r2SCAN run on ScPtAs (#216) finished: volume = 19.2 Å³ per atom
r2SCAN run on Sr₁₀Ce₂Cu₃O₆N₆ (#71) finished: volume = 17.3 Å³ per atom
r2SCAN run on YCuSe₂ (#156) finished: volume = 23.1 Å³ per atom
r2SCAN run on beta-nickel monoaluminide finished: volume = 11.7 Å³ per atom [measured: volume = 11.96 Å³/atom (diffraction)]